Simulation summary

At the SevenNet-0 (machine-learned potential) level, MgZnSn₂O₆ (No. 146) ((0001) plane strained biaxially by +2.4%) shows a volume of 12.1 Å³/atom.
According to DFT-PBEsol, Hf7V (P-6m2) (-1% biaxial strain in the (0001) plane) (remark: doubtful) has a volume of 20.5 Å³/atom.
At the DFT-PBE level, Ge₄S₂SeTe (No. 6) (+2% equibiaxial strain in (001), other strain components zero) shows a mean electron mass of 0.25 m_e.
According to DFT-r2SCAN, cesium metaniobate (No. 38) (remark: doubtful: it includes the strain energy of another functional's geometry) has an energy of formation of -2.65 eV/atom.
According to rev-vdW-DF2, an ultrathin sheet of CdPb₃O₄ (biaxially strained in plane by +2.4%) has a calculated band gap of 1.44 eV.
According to PET-OMat-S (machine-learned potential), NiCu₂Hg (No. 123) has a volume of 13.8 Å³/atom.
At the DFT-PBEsol level, Hf₂SiN₄ (No. 227) (using the Ge₂SiN₄ cell parameters) shows a bulk modulus of 524 GPa.
According to MACE-MPA-0 (machine-learned potential), famatinite Cu₃SbS₄ (No. 121) ((001) plane strained biaxially by -0.75%) has a volume of 19.8 Å³/atom. In the lab, unstrained Cu3SbS4 (I-42m) shows a volume of 19.49 Å³/atom (diffraction).